Calculated properties

[SevenNet-0 (machine-learned potential)] trigonal barium zinc oxide (BaZnO2) (space group P3121): V/N = 17.6 Å^3/atom [lab value: volume 16.84 Å³/atom (diffraction)]